Calculated properties

NiAg (Pmma) by r²SCAN => ρ 9.933 g cm⁻³, mean NN distance 2.612 Å, lattice parameter a 4.384 Å, b lattice parameter 2.710 Å, cell length c 4.688 Å, average distance from the Ni site to its 12 nearest neighbors 2.691 Å
Al1 Cu3 Ir4 (I4/mmm, #139) by vdW-DF2 => mean atomic volume 14.5 Å³ per atom
F6 Li1 P1 Rb2 (Fm-3m, #225) by MGGAC (remark: doubtful) => m<sub>e</sub>* 1.42 m0
Hf4 Ta1 Ti1 (Amm2, #38) by PET-OMat-S (machine-learned potential) => minimum optical phonon frequency ω<sub>min</sub> at the Γ point (imaginary modes negative) -55.45 1/cm
Ga1 Nb4 S8 (F-43m, #216) by r²SCAN => calculated band-gap energy 0.00 eV; vs experiment: band gap 0.13 eV (cubic lacunar spinel, single crystal, 300 K, infrared reflectivity)
Al2 Hf2 Ni3 Rh1 (P3m1, #156) by MACE-MPA-0 (machine-learned potential) => minimum optical phonon frequency ω<sub>min</sub> at the Γ point (imaginary modes negative) 80.54 1/cm
Sr4Al5Cd (Amm2) by SevenNet-0 (machine-learned potential) (remark: doubtful: it relaxed to a cell whose proportions differ from the given one's by over 8%) => minimum optical phonon frequency ω<sub>min</sub> at the Γ point (imaginary modes negative) 40.90 1/cm
Al3 Ni1 Pt2 (I-42d, #122) by LDA (remark: doubtful: it includes the strain energy of another functional's geometry) => relative energy vs. P-4m2 ordering 6.991 meV atom⁻¹
Bi1 F6 Tl1 (Fm-3m, #225), -2.4% uniaxial strain along [001] by GLLB-SC (remark: doubtful: the differences between the cells may be largely numerical noise or rounding) => directional harmonic mean hole mass ⟨1/m<sub>h</sub>*⟩⁻¹ 0.967 m0
Co3 Ge1 Te4 (I-42m, #121), no spin by PBEsol => near-Fermi-level density of states (DOS, window half-width ≈ 0.4 eV) 1.054 states/eV per atom, relative energy (reference: run with ferromagnetic initial moments) 6.83 meV per Co atom
Mo1 S6 V2 (P-6m2, #187) by sX-LDA => total magnetic moment per atom 0.23 μ_B/atom
S7 Se1 Sn2 Zr2 (Cm, #8) by PBEsol (remark: doubtful: the gap is so narrow that the bands may be inverted) => directional harmonic mean hole mass ⟨1/m<sub>h</sub>*⟩⁻¹ 0.396 m0